Q: What does PBEsol give for SrHfO3 (space group Cmcm) (+2% biaxial strain in the (001) plane) (remark: without LO-TO splitting)?
A: The ω_max(Γ) is 793 cm-1.

Q: What does MACE-MPA-0 (machine-learned potential) give for PtPdEu2Ge6 (space group Amm2, No. 38) (remark: without LO-TO splitting)?
A: The ω_max(Γ) is 218 cm-1.

Task: estimate the PBEsol result for HgZnBe2S4 (space group P-42m, No. 111) (+1% biaxial strain in the (001) plane) (remark: without LO-TO splitting).
Answer: ω_max(Γ) 530 cm-1

Q: What does LDA give for Ga2ZrSi (space group P4/mmm, No. 123) (remark: without LO-TO splitting)?
A: The ω_max(Γ) is 311 cm-1.

Task: estimate the PBEsol result for L12 TiIr3 (space group Pm-3m) (at 2 GPa) (remark: without LO-TO splitting).
Answer: ω_max(Γ) 224 cm-1

Q: What does HSE06 give for Al3OsMn2 (space group P4/mmm, No. 123) (remark: doubtful; without LO-TO splitting)?
A: The ω_max(Γ) is 416 cm-1.

Task: estimate the HSE06 result for TlRu2Sc3 (space group P4/mmm, No. 123) (remark: without LO-TO splitting).
Answer: ω_max(Γ) 326 cm-1

Task: estimate the rVV10 result for AgSeO3 (space group P-1, No. 2) (remark: without LO-TO splitting).
Answer: ω_max(Γ) 701 cm-1

Task: estimate the r²SCAN result for CoTa2 (space group I4/mcm, No. 140) (-3% biaxial strain in the (001) plane, other dimensions held) (remark: without LO-TO splitting).
Answer: ω_max(Γ) 347 cm-1

Q: What does PBEsol give for Cd3Be2SSe4 (space group Imm2, No. 44) (remark: without LO-TO splitting)?
A: The ω_max(Γ) is 505 cm-1.

Q: What does HSE06+D3 give for BiAlCl6 (space group P312, No. 149) (remark: without LO-TO splitting)?
A: The ω_max(Γ) is 353 cm-1.

Q: What does PET-MAD-S 1.6 (machine-learned potential) give for Y3InS (space group Pm-3m) (remark: without LO-TO splitting)?
A: The ω_max(Γ) is 420 cm-1.

Q: What does HSEsol give for CoTa (space group Pm-3m, No. 221) (on the lattice of VCo) (remark: without LO-TO splitting)?
A: The ω_max(Γ) is 285 cm-1.

Task: estimate the MACE-MPA-0 (machine-learned potential) result for antiperovskite Mn3CuN (space group Pm-3m) (remark: not the ground state; without LO-TO splitting).
Answer: ω_max(Γ) 645 cm-1

Q: What does r²SCAN give for ScInN2 (space group P4/nmm) (remark: without LO-TO splitting)?
A: The ω_max(Γ) is 604 cm-1.

Task: estimate the PBEsol result for SnRuZr (space group P-62m, No. 189) (remark: without LO-TO splitting).
Answer: ω_max(Γ) 226 cm-1

Q: What does r²SCAN give for Zn5S3Te2 (space group C2, No. 5) (+1.5% uniaxial strain along [010]) (remark: without LO-TO splitting)?
A: The ω_max(Γ) is 308 cm-1.

Q: What does LDA give for TlKRb2Cl4 (space group P2/m, No. 10) (remark: without LO-TO splitting)?
A: The ω_max(Γ) is 163 cm-1.

Task: estimate the SevenNet-l3i5 (machine-learned potential) result for YFe2SiP (space group I4mm) (remark: without LO-TO splitting).
Answer: ω_max(Γ) 409 cm-1

Q: What does r²SCAN give for Ag2Au (space group Immm, No. 71) (remark: without LO-TO splitting)?
A: The ω_max(Γ) is 138 cm-1.

Q: What does PBEsol give for HgNaSbS4 (space group I-4, No. 82) (remark: without LO-TO splitting)?
A: The ω_max(Γ) is 366 cm-1.

Task: estimate the r²SCAN result for Ba3SrNb2O9 (space group P-3m1) (-2.4% biaxial strain in the (0001) plane) (remark: without LO-TO splitting).
Answer: ω_max(Γ) 842 cm-1

Q: What does r²SCAN give for GaZnMg4 (space group I422, No. 97) (remark: without LO-TO splitting)?
A: The ω_max(Γ) is 253 cm-1.

Q: What does CHGNet 0.3.0 (machine-learned potential) give for Cs2MoOF5 (space group I4mm) (remark: without LO-TO splitting)?
A: The ω_max(Γ) is 918 cm-1.

Task: estimate the PET-MAD-S 1.6 (machine-learned potential) result for ZnMgSe2 (space group P3m1, No. 156) (remark: without LO-TO splitting).
Answer: ω_max(Γ) 294 cm-1

Task: estimate the HSE06 result for ZrSnSi2O7 (space group C2, No. 5) (on the lattice of SnZrGe2O7) (remark: without LO-TO splitting).
Answer: ω_max(Γ) 949 cm-1

Task: estimate the MACE-MPA-0 (machine-learned potential) result for In5AlNi2Rh4 (space group I4/mmm, No. 139) (on the lattice of Co4Ni2AlIn5) (remark: without LO-TO splitting).
Answer: ω_max(Γ) 283 cm-1

Task: estimate the PBEsol result for Mg3LiTlO4 (space group Cm, No. 8) (remark: without LO-TO splitting).
Answer: ω_max(Γ) 616 cm-1

Q: What does SevenNet-l3i5 (machine-learned potential) give for K2SCl4 (space group I4/mmm, No. 139) (remark: without LO-TO splitting)?
A: The ω_max(Γ) is 304 cm-1.

Task: estimate the r²SCAN result for zinc-blende gallium nitride (+2.4% biaxial strain in the (110) plane) (remark: without LO-TO splitting).
Answer: ω_max(Γ) 529 cm-1
Experiment gives unstrained GaN (F-43m) a highest zone-centre phonon of 552 cm⁻¹.

Task: estimate the PBEsol result for A15 V3Ir (space group Pm-3n) (+2.25% shear strain between [001] and [110]) (remark: doubtful: the differences between the cells may be largely numerical noise or rounding; without LO-TO splitting).
Answer: ω_max(Γ) 334 cm-1

Q: What does r²SCAN give for ilmenite-type ZnTiO3 (space group R-3) (remark: without LO-TO splitting)?
A: The ω_max(Γ) is 705 cm-1.